Simulation summary

Q: What does PET-OMat-S (machine-learned potential) give for Hf$_{3}$Ge$_{3}$N$_{8}$ [R3] (remark: doubtful: the cell is unstable against strain in DFT)?
A: The stiffness matrix element C44 is 43.19 GPa, the VRH Poisson's ratio is 0.412, the polycrystalline P-wave velocity is 4.962 km/s, the v$_{t}$ (polycrystal) is 1.920 km/s and the θ$_{D}$^el is 271.2 K.

Q: What does MACE-MPA-0 (machine-learned potential) give for Ru$_{4}$PbSi$_{3}$ [R3]?
A: The compression modulus is 152 GPa.

Q: What does LDA give for B82 Ni$_{2}$In (at a pressure of 4 GPa) (remark: doubtful)?
A: The electronic DOS in a window of about ±0.2 eV centered on the Fermi energy is 0.630 states/eV per atom.

Q: What does EAM (force field) give for CuFe2Co2Ni7 [P-4m2]?
A: The average volume per atom is 11.1 Å^3/atom.

Task: estimate the PBE result for L12 Ni$_{3}$Mn.
Answer: magnetic moment per atom 1.20 μ_B/atom
In experiments on Ni3Mn (Pm-3m), the saturation moment per atom is 1.02 μB (Cu3Au type (L1_2)).

Task: estimate the PBE result for zinc-blende InP [F$\bar{4}$3m] (under uniaxial strain of -3% in the [110] direction).
Answer: frequency of the lowest Γ-point optical mode (negative values denote imaginary frequencies) 284.1 cm^-1

Q: What does PET-OMAD-S+D3(BJ) (machine-learned potential) give for Ga5AlN6 [Cm] (+1.5% biaxial strain in the (001) plane)?
A: The average volume per atom is 11.2 Å^3/atom.

Q: What does PBEsol give for Ba$_{2}$SmPaO$_{6}$ [Fm$\bar{3}$m]?
A: The electronic DOS in a window of about ±0.2 eV centered on the Fermi energy is 0.928 states/eV per atom, the spin polarisation of the electronic states near the Fermi level is 100 % and the highest spin magnetic moment among all atomic sites is 4.895 μB.

Task: estimate the PBE+D3 result for trigonal Te [P3121] (at 2 GPa).
Answer: calculated band gap E$_{g}$ 0.00 eV
As measured, Te (hexagonal, P3121) at ambient pressure has a band gap of 0.33 eV.

Q: What does PET-OMAD-S (machine-learned potential) give for Sr$_{2}$H$_{2}$ClBr [P4mm] (at a pressure of 8 GPa) (remark: without LO-TO splitting)?
A: The ω$_{max}$(Γ) is 1066 cm^-1.

Task: estimate the PBEsol result for RuCoNiSi$_{6}$ [Imm2].
Answer: average volume per atom 13.4 Å^3/atom

Task: estimate the PBEsol+D3 result for Ga$_{5}$AlP$_{2}$As$_{4}$ [R3].
Answer: harmonic average of the effective mass of holes over crystal directions 0.184 m_0

Q: What does PBE+U give for LiMnGaF$_{6}$ [P321]?
A: The a-axis length is 8.787 Å and the lattice constant c is 4.810 Å.
In experiments on LiMnGaF6 (P321), a = 8.638, c = 4.738 Å (crystal structure determination).

Task: estimate the PBEsol result for Ga$_{5}$AlP$_{5}$Sb [P3m1] (lattice parameters set to Ga$_{5}$AlAs$_{5}$Sb values).
Answer: average distance from each atom to its closest neighbor 2.457 Å and mean bond length between the P site and its 4 nearest neighbours 2.458 Å

Q: What does SevenNet-l3i5+D3(BJ) (machine-learned potential) give for In$_{2}$NP [Pmc2$_{1}$] (under uniaxial strain of +2% in the [100] direction) (remark: without LO-TO splitting)?
A: The ω$_{max}$(Γ) is 472 cm^-1.

Q: What does PBE give for Al$_{2}$AsSb [P$\bar{4}$m2]?
A: The a-axis length is 4.227 Å, the lattice constant c is 5.972 Å, the density is 3.901 g/cm3 and the average distance from each atom to its closest neighbor is 2.557 Å.

Q: What does PBE give for HfTaMoC$_{3}$ [C2/c] (under uniaxial strain of -2% in the [010] direction)?
A: The average volume per atom is 11.2 Å^3/atom.

Task: estimate the PBEsol result for Hf2Mo2CN3 [P-6m2] (-3% uniaxial strain along [11-20]).
Answer: ⟨ε$_{⊥}$⟩ 0.699 %

Task: estimate the PBEsol result for TaNbO$_{5}$ [I4mm] (at a pressure of 8 GPa).
Answer: average volume per atom 17.9 Å^3/atom

Task: estimate the GFN1-xTB (tight binding) result for a 2D slab of WSSe (uniaxially strained by +1.5% along a shortest lattice vector, transverse dimensions unchanged).
Answer: energy relative to the unstrained structure 2.320 meV per atom and σ$_{2D}$ (uniaxial, tensile positive) 1.587 N/m

Task: estimate the AM05 result for B2 ZnAu [Pm$\bar{3}$m] (remark: doubtful).
Answer: avg. Fermi velocity v$_{F}$ 15.06 10⁵ m/s

Task: estimate the PBEsol result for WTiRu$_{2}$O$_{8}$ [P2/m].
Answer: formation energy from the elements -1.84 eV per atom

Task: estimate the PBE result for Mo2CoNiP2 [P-62m] (at 4.5 GPa).
Answer: a-axis length 5.777 Å, lattice constant c 7.511 Å, density 8.525 g/cm3, average distance from each atom to its closest neighbor 2.274 Å, shortest Ni–neighbor distance in the first coordination shell 2.203 Å and maximum first-shell bond length around nickel 2.805 Å

Task: estimate the PBEsol result for BaCaTi$_{2}$O$_{6}$ [I$\bar{4}$2m].
Answer: average volume per atom 12.0 Å^3/atom